{"compound": "In2NAs", "space_group": "P-4m2", "method": "PW91", "volume [A^3/atom]": 22}
{"compound": "trigonal ordered Cd0.5Hg0.5Se", "space_group": "P3m1, #156", "system": "ε = +2.4% along [1-100], all other strain components zero", "method": "optB88-vdW", "elastic strain energy [meV atom⁻¹]": 3.269, "uniaxial tensile stress (negative in compression) [GPa]": 1.410}
{"compound": "trigonal HfTiTaN3", "space_group": "P-3m1, #164", "method": "PET-OMAD-S (machine-learned potential)", "enthalpy of formation [eV atom⁻¹]": -1.7}
{"compound": "monoclinic LaYTa2O8", "space_group": "C2, #5", "system": "-0.75% (001) biaxial strain", "method": "GGA-PBE", "elastic strain energy [meV atom⁻¹]": 0.826, "average of the two in-plane principal stresses (tension taken as positive) [GPa]": -1.379}
{"compound": "cubic NaLaHfSnO6", "space_group": "F-43m, #216", "method": "SevenNet-0 (machine-learned potential)", "volume [A^3/atom]": 14}
{"compound": "monoclinic GeSiN2O", "space_group": "Cc, #9", "method": "SevenNet-0+D3(BJ) (machine-learned potential)", "enthalpy of formation [eV atom⁻¹]": -1.2}
{"compound": "Al3PAs2", "space_group": "Imm2", "method": "PET-OMat-S (machine-learned potential)", "K0 [GPa]": 72}
{"compound": "tetragonal SrZr3O6", "space_group": "P4/mmm, #123", "method": "GGA-PBEsol", "volume [A^3/atom]": 14}
{"compound": "barium monoferrite (BaFe2S4)", "space_group": "I4/m", "system": "+1.6% biaxial strain in the (001) plane", "method": "r²SCAN", "highest spin magnetic moment among all atomic sites [Bohr magnetons]": 3.257, "elastic strain energy [meV atom⁻¹]": 2.460, "average of the two in-plane principal stresses (tension taken as positive) [GPa]": 1.139}
{"compound": "trigonal CuHgO2", "space_group": "P3m1, #156", "method": "LDA", "density [g cm⁻³]": 9.331, "mean distance to the closest neighbouring atom [Å]": 1.967, "a-axis lattice constant [Å]": 3.203, "c-axis lattice parameter [Å]": 5.930, "average nearest-neighbor distance at the 4-coordinate Hg site [Å]": 2.225}
{"compound": "orthorhombic CoFeB", "space_group": "Ima2, #46", "system": "+0.8% (001) biaxial strain", "method": "GGA-PBEsol", "DOS near EF (about ±0.2 eV) [states/eV per atom]": 0.733, "spin polarisation near the Fermi level [%]": -25.50, "highest spin magnetic moment among all atomic sites [Bohr magnetons]": 1.968, "elastic strain energy [meV atom⁻¹]": 1.517, "average of the two in-plane principal stresses (tension taken as positive) [GPa]": 3.611}
{"compound": "TiTa", "space_group": "Cmmm", "system": "+3% biaxial strain in the (001) plane", "method": "GGA-PBEsol", "DOS near EF (about ±0.2 eV) [states/eV per atom]": 1.718, "mean Fermi speed [10⁵ m/s]": 3.629, "elastic strain energy [meV atom⁻¹]": 16.42, "average of the two in-plane principal stresses (tension taken as positive) [GPa]": 5.085}
{"compound": "monoclinic ordered In0.75Ga0.25Sb", "space_group": "Cm, #8", "method": "AM05", "remark": "doubtful: it includes the strain energy of another functional's geometry", "enthalpy of formation [eV atom⁻¹]": -0.1}
{"compound": "rhombohedral La2NiZnS6", "space_group": "R-3, #148", "system": "+3% (0001) biaxial strain, out-of-plane dimension fixed", "method": "SevenNet-0 (machine-learned potential)", "elastic strain energy [meV atom⁻¹]": 19.13, "average of the two in-plane principal stresses (tension taken as positive) [GPa]": 4.878}
{"compound": "monoclinic ordered W0.875Mo0.125", "space_group": "C2/m, #12", "system": "+0.5% (001) biaxial strain", "method": "GGA-PBE", "longest Mo bond length in the first coordination shell [Å]": 2.769, "strain along the (001) plane normal [%]": -0.416}
{"compound": "PtNiGeSi", "space_group": "Pmc21", "method": "GGA-PBE", "enthalpy of formation [eV atom⁻¹]": -0.5}
{"compound": "Si3Ge7C2", "space_group": "Cm", "method": "r²SCAN", "volume [A^3/atom]": 18}
{"compound": "GeBi2SeTe3", "system": "2D sheet", "method": "rVV10", "mean distance to the closest neighbouring atom [Å]": 3.014, "out-of-plane distance between the outermost atoms [Å]": 11.41, "a-axis lattice constant [Å]": 4.313, "average nearest-neighbor distance at the 6-coordinate Bi site [Å]": 3.189}
{"compound": "Ge2Ga2Te5", "space_group": "P-3m1", "system": "-2.4% biaxial strain in the (0001) plane", "method": "r2SCAN+rVV10", "average of the two in-plane principal stresses (tension taken as positive) [GPa]": -2.668}
{"compound": "rhombohedral Cd2SiGeO6", "space_group": "R-3, #148", "method": "PET-OMat-S (machine-learned potential)", "Voigt–Reuss–Hill shear modulus [GPa]": 95.85, "Young's modulus (Voigt–Reuss–Hill average) [GPa]": 247.4}
{"compound": "tetragonal Sr3ZrMoO7", "space_group": "I4mm, #107", "method": "r²SCAN", "remark": "doubtful: it includes the strain energy of another functional's geometry", "enthalpy of formation [eV atom⁻¹]": -3.1}
{"compound": "ZnBi2Te4", "system": "sheet, +2.4% biaxial strain in its plane", "method": "revPBE", "conduction-band effective mass [m_e]": 0.08}
{"compound": "trigonal Cd3MgCu2O6", "space_group": "P31m, #157", "method": "r²SCAN", "volume [A^3/atom]": 14}
{"compound": "cubic ZnMn2Te4", "space_group": "Fd-3m, #227", "system": "+0.75% (111) biaxial strain", "method": "GGA-PBE", "DOS near EF (about ±0.4 eV) [states/eV per atom]": 0.471, "spin polarisation near the Fermi level [%]": 45.25, "highest spin magnetic moment among all atomic sites [Bohr magnetons]": 3.701, "elastic strain energy [meV atom⁻¹]": 0.576, "average of the two in-plane principal stresses (tension taken as positive) [GPa]": 0.612}
{"compound": "Sb2Se3", "space_group": "Pnma", "system": "+2.25% biaxial strain in the (100) plane, other dimensions held", "method": "PBE+D3(BJ)", "calculated bandgap [eV]": 0.8, "measured": "unstrained Sb2Se3 (orthorhombic, Pnma): band gap = 1.2 eV"}
{"compound": "hexagonal cobalt(II) selenide", "space_group": "P63/mmc, #194", "method": "MACE-MPA-0 (machine-learned potential)", "volume [A^3/atom]": 15, "measured": "volume = 15.12 Å³/atom (diffraction)"}
{"compound": "orthorhombic AgZr2", "space_group": "Cmmm, #65", "method": "GGA-PBE", "volume [A^3/atom]": 21, "measured": "AgZr2 (I4/mmm): volume = 21.08 Å³/atom (diffraction)"}
{"compound": "hexagonal Sc5NiSb3", "space_group": "P63/mcm, #193", "method": "GGA-PBE", "volume [A^3/atom]": 21}
{"compound": "InGaAsSb", "space_group": "R3m", "system": "+1% biaxial strain in the (10-10) plane", "method": "optB88-vdW", "volume [A^3/atom]": 31}
{"compound": "monoclinic Sn4AsF4Cl", "space_group": "Cm, #8", "method": "PBE0@PBE", "calculated bandgap [eV]": 1.6}
{"compound": "orthorhombic PtNiSi2", "space_group": "Pmn21, #31", "system": "-1.2% [100] uniaxial strain", "method": "GGA-PBEsol", "longest Si bond length in the first coordination shell [Å]": 2.720, "avg. transverse strain εT [%]": 0.461}
{"compound": "orthorhombic VMnB4", "space_group": "Pmmm, #47", "method": "GGA-PBE", "longest Mn bond length in the first coordination shell [Å]": 2.287}